Nb7Ge3 (Pnma) / r2SCAN meta-GGA / cell volume per atom 17 Å^3/atom
Zr2Nb6Mn9Be2 (P-6m2) / r2SCAN meta-GGA / cell volume per atom 15 Å^3/atom
ZrTi2N4 (Cmcm) / PET-MAD, harmonic, on a structure that the potential relaxed and DFT didn't / lowest Γ-point optical phonon frequency from a machine-learned potential (negative if imaginary) 91 cm-1 / highest Γ-point phonon frequency without LO-TO splitting (machine-learning potential) 704 cm-1 / minimum phonon frequency over cell-doubling q-points with a machine-learned interatomic potential (negative values denote imaginary frequencies) 44 cm-1 / frequency of the most unstable phonon mode with a machine-learned interatomic potential (negative, or 0 if all modes are stable) 0 cm-1 / maximum phonon frequency (machine-learning potential) 731 cm-1 / mean phonon frequency ⟨ω⟩ (MLIP) 395 cm-1
Cu2Sn2O5 (P1) / r²SCAN+rVV10 / formation enthalpy -1.4 eV/atom
Ti2Nb3C (C2/m) / r2SCAN meta-GGA / density 6.88 g/cm3 / energy above the convex hull of competing phases 64 meV atom⁻¹ / E_coh per atom 6.36 eV/atom / DOS(E_F) 0.97 per eV per atom
Ru3Pt3Ga (P4/nmm) / r2SCAN meta-GGA / formation enthalpy -0.1 eV/atom
B2 AuZn (Pm-3m) / r2SCAN meta-GGA / cell volume per atom 16 Å^3/atom; vs measured: volume 16.23 Å³/atom (diffraction)
ScSn2SbS6 (P-1) / HSE06+D3 / cell volume per atom 22 Å^3/atom
Na3Mg2Mo3O8 (I213) / r²SCAN+U / net magnetic moment per magnetic atom with unconstrained spin directions 0.00 μ_B
RuTa3S8 (Imm2) / derived from the RPA on formation and cohesion (on r²SCAN's orbitals) / RPA-calculated energy of formation per atom of sulfur -1.47 eV
Cu2O(SO4) (C2/m) / r²SCAN+U / density 4.16 g/cm3 / energy above the convex hull of competing phases 10 meV atom⁻¹; vs measured: density 4.171 g/cm³ (dolerophanite, 298 K, X-ray density, X-ray diffraction)
triiron boride (P42/n) / r2SCAN meta-GGA / density 7.50 g/cm3 / energy above the convex hull of competing phases 18 meV atom⁻¹ / E_coh per atom 5.21 eV/atom / DOS(E_F) 0.41 per eV per atom; vs measured: Fe3B (tetragonal, I-4): density 7.3 g/cm³ (theoretical density)